Lattice constant c, by material and method

Tl (P63/mmc)
- experiment: 5.524 Å (α, hcp)
- calculated, PBE: 5.538 Å
- calculated, PBE0: 5.499 Å
- calculated, PBEsol: 5.422 Å

51R-SiC
- experiment: 128.17 Å (51R)
- experiment: 128.43 Å (51R)
- experiment: 128.18 Å (51R)
- experiment: 129 Å (51R)
- calculated, r²SCAN: 128.4 Å
- calculated, PBEsol: 128.4 Å
- calculated, PBE: 129.1 Å

YPtIn (P-62m)
- experiment: 3.846 Å
- calculated, r²SCAN: 3.861 Å

TbAg2Si2 (I4/mmm)
- experiment: 10.722 Å (diffraction)
- calculated, PBEsol: 10.65 Å